DFT (PBEsol) gives the (11-20) surface of Ni2SbAs (space group P-6m2) (11.3 Å film) a calculated band gap Eg of 0.0 eV.
WC predicts that hcp silver(10-10) (space group P6_3/mmc, hexagonal) (7.4 Å slab) has a calculated band gap Eg of 0.0 eV. Measurements on bulk Ag (Fm-3m) find a band gap of 0 eV (a metal, no gap).
DFT (PBEsol) gives Cd2ZnTe3 (space group C2, monoclinic) a calculated band gap Eg of 0.8 eV.
HSE06@PBE gives a 2D sheet of W2MoS3Se3 (space group Cm, monoclinic) (1-layer) a calculated band gap Eg of 2.3 eV.
HSE06 hybrid DFT predicts that a film, in (001) orientation, of cadmium oxide (CdO) (roughly 12 Å in thickness, outermost Cd sites occupied by Sr) has a calculated band gap Eg of 1.8 eV.
HSE06@PBE gives InGa2P3 (space group Cmc21) a calculated band gap Eg of 1.9 eV.
r2SCAN meta-GGA gives the (10-10) surface of hcp Y (space group P63/mmc) (18.7 Å film) a calculated band gap Eg of 0.0 eV. When bulk Y (α, P63/mmc) is measured, the band gap is 0 eV (a metal, no gap).
HSE06 hybrid DFT gives ScInN2 (space group Cm) a calculated band gap Eg of 2.0 eV.
DFT (PBE) predicts that the (11-20) surface of Sb2InP3 (space group P-6m2) (9.3 Å film) has a calculated band gap Eg of 0.0 eV.
DFT (PBEsol) gives ordered Si0.5Sn0.5 (space group F-43m, cubic) a calculated band gap Eg of 0.5 eV.
GW (G0W0@PBE) gives indium vanadate-III a calculated band gap Eg of 5.2 eV.
PBE0@PBE gives alpha-cristobalite SiO2 (space group P41212) a calculated band gap Eg of 8.1 eV. In the lab, SiO2 (P3221) shows an optical gap of 8.5 eV (the onset of absorption, not the exciton's peak, at 80 K, by optical absorption, on a single crystal).
r2SCAN meta-GGA gives hafnium silicate (HfSiO4) (space group Pmma, orthorhombic) a calculated band gap Eg of 4.8 eV. As measured, HfSiO4 (amorphous) has a band gap of 6.0 eV.
HSE06@PBE predicts that the (100) surface of YTaO4 (space group P21) (5.1 Å film) has a calculated band gap Eg of 4.7 eV. As measured, bulk YTaO4 (phase not stated) has an optical gap of 5.1 eV (absorbance spectrum).
r2SCAN+D3(BJ)-ATM predicts that Li2MgZrO4(100) (space group I-4m2, tetragonal) (6.3 Å slab) has a calculated band gap Eg of 3.4 eV.
r2SCAN meta-GGA gives ordered WSi1.5Ge0.5(010) (space group Amm2, orthorhombic) (6.9 Å slab) a calculated band gap Eg of 0.0 eV.
HSE06@PBE predicts that the (11-20) surface of SnSiC2 (space group R3m) (6.7 Å film) has a calculated band gap Eg of 1.1 eV.
DFT-LDA gives a 2D sheet of HfSn2Se6 (space group C2/m, monoclinic) (thickness of 2 layers) a calculated band gap Eg of 0.2 eV.
HSE06 hybrid DFT predicts that a 2D sheet of Bi3SbTe6 has a calculated band gap Eg of 1.3 eV.
DFT (PBEsol) gives ordered In0.375Al0.375Ga0.25As (space group Pm, monoclinic) a calculated band gap Eg of 0.7 eV.
HSE06 hybrid DFT gives LiAg2Br3 (space group Cmmm, orthorhombic) a calculated band gap Eg of 2.2 eV.
HSE06@PBE predicts that GeSiAs2O (space group Cc, monoclinic) has a calculated band gap Eg of 1.3 eV.
GW (G0W0@PBE) gives ordered Al0.5Ga0.5Te0.5Se0.5 (space group P3m1, trigonal) a calculated band gap Eg of 1.4 eV.
DFT (PBEsol) predicts that a film, in (001) orientation, of tungsten (W) (roughly 14 Å in thickness, outermost W sites occupied by Au) has a calculated band gap Eg of 0.0 eV.